Task: estimate the hybrid DFT (HSE06) result for Y₂SiGeO₇ (P2₁/m, no. 11).
Answer: calculated bandgap energy 6.21 eV

Q: What does mTASK give for ScAlCO (P63mc) (+1.6% uniaxial strain along [1-100])?
A: The calculated bandgap energy is 2.11 eV.

Q: What does mTASK give for Sr₂ZnO₃ (Pnma, no. 62)?
A: The calculated bandgap energy is 4.72 eV.

Task: estimate the CAM-B3LYP result for Zn₃InAlSeS₅ (R3, no. 146).
Answer: calculated bandgap energy 5.55 eV

Q: What does DFT (LDA) give for SnSi4Ge2C (Cm) (-4.5% biaxial strain in the (001) plane, other dimensions held)?
A: The calculated bandgap energy is 0.00 eV.

Task: estimate the hybrid DFT (HSE06) result for wurtzite GaP (P6₃mc, no. 186).
Answer: calculated bandgap energy 2.20 eV
Measurements on GaP (wurtzite, P63mc) find a band gap of 2.13 eV (nanostructure, 4 K).

Q: What does PBEsol+U give for ordered Cd₀.₅Zn₀.₅Te (R3m, no. 160)?
A: The calculated bandgap energy is 0.74 eV.

Q: What does mBEEF give for Sc₂SbTe (R3m, no. 160)?
A: The calculated bandgap energy is 0.00 eV.

Task: estimate the vdW-DF-cx result for Si2GeSn (P3m1).
Answer: calculated bandgap energy 0.00 eV

Q: What does RS-DDH give for BeZn₃S₃Se (R3m, no. 160)?
A: The calculated bandgap energy is 3.22 eV.

Q: What does hybrid DFT (HSE06) give for CdPb4S5 (Immm)?
A: The calculated bandgap energy is 1.06 eV.

Q: What does hybrid DFT (HSE06) give for Sc2TeS (P63/mmc) (-3.6% biaxial strain in the (0001) plane, other dimensions held)?
A: The calculated bandgap energy is 0.00 eV.

Task: estimate the DFT (PBEsol) result for MnCo₇ (Fm-3m, no. 225).
Answer: calculated bandgap energy 0.00 eV

Task: estimate the optB88-vdW result for VAu₅ (P2/m, no. 10) (+1.5% biaxial strain in the (001) plane, other dimensions held).
Answer: calculated bandgap energy 0.00 eV

Task: estimate the PBE0 result for Cu2ZnSiSSe3 (Cm) (+1.6% biaxial strain in the (001) plane, other dimensions held).
Answer: calculated bandgap energy 2.30 eV

Task: estimate the DD-r²SCANH result for ordered Hf₀.₅Zr₀.₅O₂ (Pmn2₁, no. 31) (-3% uniaxial strain along [100]).
Answer: calculated bandgap energy 4.79 eV